- TiPd2 in I4/mmm, tetragonal, +3% [100] uniaxial strain: r2SCAN mean atomic volume 15.2 Å3/atom
- Ni2GeS4 in Fd-3m, cubic: PBEsol mean atomic volume 16.3 Å3/atom
- Y4Ag3Zn in P4/mmm, tetragonal, -2% equibiaxial strain in (001): PBEsol mean atomic volume 22.3 Å3/atom
- HfFe2In in P4/mmm, tetragonal: PBEsol mean atomic volume 14.6 Å3/atom
- AgBiSiSe4 in C2, monoclinic, I-4 ordering: r2SCAN mean atomic volume 27.9 Å3/atom
- KAg2PSe4 in I222, orthorhombic: PBEsol mean atomic volume 25.1 Å3/atom
- KAsTe3 in Immm, orthorhombic: r2SCAN mean atomic volume 36.0 Å3/atom
- CaAl2ZrO6 in R32, rhombohedral: PBEsol mean atomic volume 9.8 Å3/atom
- LaGaAsBi in C222_1, orthorhombic, at p = 0.5 GPa: PET-OMat-S (machine-learned potential) mean atomic volume 26.8 Å3/atom
- C28H32CdO9 in C2, monoclinic: rVV10 mean atomic volume 9.2 Å3/atom; vs experimental value: volume = 9.73 Å³/atom (295 K, diffraction)
- B2 PdAl in Pm-3m, -1% uniaxial strain along [111]: r²SCAN+rVV10 mean atomic volume 14.0 Å3/atom
- Cd3Zn2Se4Te in Imm2: PBE0-1/3 mean atomic volume 27.3 Å3/atom
- Li2CrBr4 in C2/m, monoclinic, +0.8% equibiaxial strain in (010): r2SCAN mean atomic volume 23.8 Å3/atom
- Au9In3Bi2Sb in R3, rhombohedral, at p = 4 GPa: r2SCAN mean atomic volume 21.9 Å3/atom
- Mg5Ag3 in Cmmm, orthorhombic: PET-MAD-S 1.6 (machine-learned potential) mean atomic volume 18.9 Å3/atom
- Ag10AlCd in C2/m: r2SCAN mean atomic volume 17.3 Å3/atom
- Sr3NiO in Pm-3m, cubic: r2SCAN mean atomic volume 25.8 Å3/atom
- L21 Ni2CuSn, at p = 4 GPa: PET-OMat-S (machine-learned potential) mean atomic volume 13.0 Å3/atom; vs experimental value: Ni2CuSn (Fm-3m) at ambient pressure: volume = 13.05 Å³/atom (diffraction)
- BaCuPSe4 in I-4, tetragonal: SevenNet-l3i5 (machine-learned potential) mean atomic volume 30.6 Å3/atom
- Li2ZnSiS4 in I-4, tetragonal: PET-MAD-S 1.6 (machine-learned potential) mean atomic volume 19.3 Å3/atom
- Ca4RuO6 in R-3c, rhombohedral: r2SCAN mean atomic volume 12.8 Å3/atom
- TlZnSbBr6 in P312: HSE06 mean atomic volume 35.5 Å3/atom
- InB2NAs2 in P3m1, trigonal: r2SCAN mean atomic volume 14.2 Å3/atom
- C4S6 in P21/c: HSE06+D3 mean atomic volume 20.6 Å3/atom; vs experimental value: volume = 19.62 Å³/atom (293 K, diffraction)